Crystal; Symmetry; System; Theory; Remark; Result; measured
MnFeTe2; -; sheet, +1% uniaxial strain in its plane, at right angles to a shortest lattice vector; DFT-PBE; -; "near-Fermi-level density of states (DOS, window half-width ≈ 0.2 eV) 0.607 states/eV per atom; spin polarization near EF 52.05 %; largest on-site spin moment 2.006 Bohr magnetons"; -
CoFeMn₂; P4/mmm; ε_[001] = -2%, uniaxial; revPBE; -; "N(EF) 0.801 states/eV per atom; mean Fermi velocity ⟨vF⟩ 2.584 10⁵ m/s; spin polarization near EF 79.50 %; largest on-site spin moment 2.601 Bohr magnetons; elastic strain energy 1.975 meV atom⁻¹; applied uniaxial stress (σ > 0 for tension) -3.258 GPa"; -
TaSi3C4; P3m1; +1.6% uniaxial strain along [0001]; GFN1-xTB (tight binding); -; average volume per atom 12.0 Å^3/atom; -
ordered Hf₀.₅Ti₀.₅Si₂; Amm2; -; DFT-PBE; -; distance from hafnium to the furthest atom in its first coordination sphere 3.013 Å; -
TaNbN2; Pmm2; -; DFT-PBE; -; Debye temperature derived from elastic moduli 659.8 K; -
NiAs-type TiAs; P63/mmc; -; PET-OMAD-S (machine-learned potential); -; average volume per atom 17.0 Å^3/atom; -
MoReS₄; P6̄m2; 4 GPa; PBE+D3(BJ); -; average volume per atom 16.0 Å^3/atom; -
Ga₂LaNi; Cmmm; +3.6% [010] uniaxial strain, lateral dimensions fixed; DFT-PBE; -; "near-Fermi-level density of states (DOS, window half-width ≈ 0.2 eV) 0.716 states/eV per atom; elastic strain energy 11.93 meV atom⁻¹; applied uniaxial stress (σ > 0 for tension) 5.231 GPa"; -
AlBN₂; P3m1; -; DFT-PBE; -; average volume per atom 8.4 Å^3/atom; -
rock-salt LaSe; Fm-3m; -; DFT-PBE; -; average volume per atom 28.5 Å^3/atom; volume = 27.60 Å³/atom (diffraction)
antifluorite Cl₆K₂Sn; -; ε_[111] = +1%, uniaxial; DFT-r2SCAN; -; "elastic strain energy 0.133 meV atom⁻¹; applied uniaxial stress (σ > 0 for tension) 0.262 GPa"; -
GeSi5; P3m1; +0.75% biaxial strain in the (0001) plane; GFN1-xTB (tight binding); -; calculated smallest direct gap 1.095 eV; -
cubic Br₃CsPb; -; ε_[110] = -1.5%, uniaxial; LAK; doubtful: the result may have an error that comes from the set-up or the analysis; electron effective mass 0.26 m0; -
C₈Rb; Fddd; 4 GPa; DFT-r2SCAN; doubtful; near-Fermi-level density of states (DOS, window half-width ≈ 0.4 eV) 0.167 states/eV per atom; -
Li2La2Sn3Se10; I4/mmm; at 4 GPa; DFT-PBEsol; -; average volume per atom 22.1 Å^3/atom; -
Si5GeSb8; Pm; -; PBE+D3(BJ); -; near-Fermi-level density of states (DOS, window half-width ≈ 0.4 eV) 0.321 states/eV per atom; -